{"formula": "Mg2ZnO3", "sg": "P-3m1, #164", "case": "Na_Mg, 1/8 substitution", "xc": "r²SCAN", "length of lattice vector a [Å]": 3.005, "lattice parameter c [Å]": 7.347, "mean dopant-site bond length (CN = 6) [Å]": 2.226, "change in average atomic volume [%]": 1.486}
{"formula": "B2 cesium chloride", "xc": "PBE", "length of lattice vector a [Å]": 4.207, "experimental value": "a = 4.11 Å (CsCl type)"}
{"formula": "potassium phosphide (K3P)", "sg": "P63/mmc, #194", "xc": "LDA", "length of lattice vector a [Å]": 5.481, "lattice parameter c [Å]": 9.686, "crystallographic density D_x [g cm⁻³]": 1.954, "average nearest-neighbour interatomic distance [Å]": 3.188, "shortest interatomic contact [Å]": 3.165, "experimental value": "a = 5.691, c = 10.05 Å (Na3As type)"}
{"formula": "wurtzite aluminum phosphide", "sg": "P63mc, #186", "xc": "PBEsol", "length of lattice vector a [Å]": 3.861, "lattice parameter c [Å]": 6.339, "crystallographic density D_x [g cm⁻³]": 2.352, "average nearest-neighbour interatomic distance [Å]": 2.366, "shortest interatomic contact [Å]": 2.366, "experimental value": "AlP (cubic, F-43m): density = 2.4 g/cm³ (300 K)"}
{"formula": "ordered TiTaSi1.5Ge0.5", "sg": "Pm, #6", "case": "Ga_Ge, 1/4 substitution", "xc": "r²SCAN", "length of lattice vector a [Å]": 4.645, "b-axis lattice constant [Å]": 3.520, "lattice parameter c [Å]": 7.648, "mean dopant-site bond length (CN = 8) [Å]": 2.724, "change in average atomic volume [%]": -0.027}
{"formula": "γ-germanium nitride", "sg": "Fd-3m, #227", "case": "In_Ge (4-fold site), 8.33% In doping", "xc": "PBEsol", "length of lattice vector a [Å]": 8.323, "mean dopant-site bond length (CN = 4) [Å]": 2.068, "change in average atomic volume [%]": 3.438}
{"formula": "Se5S", "sg": "P1, #1", "case": "Sb_Se (site 2 of 5), 10% Sb doping", "xc": "rev-vdW-DF2", "remark": "doubtful", "length of lattice vector a [Å]": 4.079}
{"formula": "Mn3NiTe4", "sg": "P2/m, #10", "case": "Sb_Te (next to 5 Mn and 1 Ni), 12.5% Sb doping", "xc": "PBE", "length of lattice vector a [Å]": 5.696, "b-axis lattice constant [Å]": 4.093, "lattice parameter c [Å]": 7.241, "mean dopant-site bond length (CN = 6) [Å]": 2.752, "change in average atomic volume [%]": -1.565}
{"formula": "SiGe", "sg": "Imm2", "xc": "PBEsol", "length of lattice vector a [Å]": 3.935, "b-axis lattice constant [Å]": 3.935, "lattice parameter c [Å]": 27.71}
{"formula": "copper thiophosphate (Cu3PS4)", "sg": "Pmn21, #31", "xc": "PBE", "length of lattice vector a [Å]": 7.311, "b-axis lattice constant [Å]": 6.370, "lattice parameter c [Å]": 6.103, "experimental value": "a = 7.282, b = 6.339, c = 6.075 Å (diffraction, on the paper's own axes)"}
{"formula": "CoNi3Si8", "sg": "Pm-3m, #221", "case": "As_Si, 6.25% As doping", "xc": "PBEsol", "length of lattice vector a [Å]": 5.387, "mean dopant-site bond length (CN = 4) [Å]": 2.376, "change in average atomic volume [%]": 1.761}
{"formula": "ordered Hf0.5Ti0.5Ge", "sg": "Amm2, #38", "xc": "PBEsol", "length of lattice vector a [Å]": 7.479, "b-axis lattice constant [Å]": 3.802, "lattice parameter c [Å]": 4.774, "crystallographic density D_x [g cm⁻³]": 9.091, "average nearest-neighbour interatomic distance [Å]": 2.638, "shortest interatomic contact [Å]": 2.606}
{"formula": "Ti3VO8", "sg": "Pm, #6", "xc": "PBE", "length of lattice vector a [Å]": 5.944, "b-axis lattice constant [Å]": 3.746, "lattice parameter c [Å]": 9.031}
{"formula": "ordered ZnS0.8Te0.2", "sg": "I-4m2, #119", "xc": "r²SCAN", "length of lattice vector a [Å]": 3.926, "lattice parameter c [Å]": 27.49, "crystallographic density D_x [g cm⁻³]": 4.569, "average nearest-neighbour interatomic distance [Å]": 2.377, "shortest interatomic contact [Å]": 2.354}
{"formula": "ordered Cd0.75Zn0.25Se", "sg": "P-43m, #215", "xc": "PBEsol", "length of lattice vector a [Å]": 5.975}
{"formula": "Bi3SbSeTe5", "sg": "P1, #1", "xc": "PBE+D3(BJ)", "length of lattice vector a [Å]": 4.317, "b-axis lattice constant [Å]": 7.463, "lattice parameter c [Å]": 10.40, "crystallographic density D_x [g cm⁻³]": 7.481, "average nearest-neighbour interatomic distance [Å]": 3.006, "average distance from Se to its 3 nearest neighbors [Å]": 2.900}
{"formula": "PbSnS2", "sg": "Pmc21, #26", "xc": "PBE", "length of lattice vector a [Å]": 4.127, "b-axis lattice constant [Å]": 4.364, "lattice parameter c [Å]": 11.75, "crystallographic density D_x [g cm⁻³]": 6.120, "average nearest-neighbour interatomic distance [Å]": 2.681, "shortest interatomic contact [Å]": 2.602, "experimental value": "PbSnS2 (teallite, Pnma): density = 6.567 g/cm³ (calculated from X-ray cell)"}
{"formula": "CdI2", "case": "sheet", "xc": "PBE", "length of lattice vector a [Å]": 4.332, "average nearest-neighbour interatomic distance [Å]": 3.036, "vertical distance between the top and bottom atoms [Å]": 3.443, "average distance from Cd to its 6 nearest neighbors [Å]": 3.036}
{"formula": "ThIr3B2", "sg": "P6/mmm", "case": "Fe substituting for Ir, 1 in 18", "xc": "r²SCAN", "length of lattice vector a [Å]": 5.453, "lattice parameter c [Å]": 3.219, "mean dopant-site bond length (CN = 4) [Å]": 2.183, "change in average atomic volume [%]": -0.885}
{"formula": "ScCuO2", "sg": "C2/m, #12", "xc": "PBEsol", "length of lattice vector a [Å]": 5.554, "b-axis lattice constant [Å]": 3.207, "lattice parameter c [Å]": 5.957, "crystallographic density D_x [g cm⁻³]": 4.627, "average nearest-neighbour interatomic distance [Å]": 1.890, "average distance from Sc to its 6 nearest neighbors [Å]": 2.111}
{"formula": "chalcopyrite copper aluminum disulfide", "sg": "I-42d, #122", "xc": "r²SCAN", "length of lattice vector a [Å]": 5.293, "lattice parameter c [Å]": 10.46, "crystallographic density D_x [g cm⁻³]": 3.503, "average nearest-neighbour interatomic distance [Å]": 2.272, "shortest interatomic contact [Å]": 2.261, "experimental value": "a = 5.323 Å, density = 3.45 g/cm³"}
{"formula": "FeCo3", "sg": "C2/c, #15", "xc": "PBEsol", "length of lattice vector a [Å]": 8.527, "b-axis lattice constant [Å]": 4.925, "lattice parameter c [Å]": 4.282, "crystallographic density D_x [g cm⁻³]": 9.120, "average nearest-neighbour interatomic distance [Å]": 2.433, "cell angle beta (conventional cell) [deg]": 109.6}
{"formula": "hcp iridium", "sg": "P63/mmc, #194", "xc": "r²SCAN", "length of lattice vector a [Å]": 2.736, "lattice parameter c [Å]": 4.430, "crystallographic density D_x [g cm⁻³]": 22.23, "average nearest-neighbour interatomic distance [Å]": 2.721, "shortest interatomic contact [Å]": 2.721, "experimental value": "Ir (ccp, Fm-3m): density = 22.65 g/cm³ (293 K)"}
{"formula": "BiSb3Se2Te4", "sg": "Cm, #8", "xc": "PBEsol", "length of lattice vector a [Å]": 20.07, "b-axis lattice constant [Å]": 4.206, "lattice parameter c [Å]": 7.275, "crystallographic density D_x [g cm⁻³]": 6.759, "average nearest-neighbour interatomic distance [Å]": 2.952, "cell angle beta (conventional cell) [deg]": 96.29}